1. D022 NbGa$_3$, at 5 GPa: GGA-PBEsol cell volume per atom 15 Å3/atom [measured: NbGa3 (I4/mmm) at ambient pressure: volume 15.65 Å³/atom (293 K, diffraction)]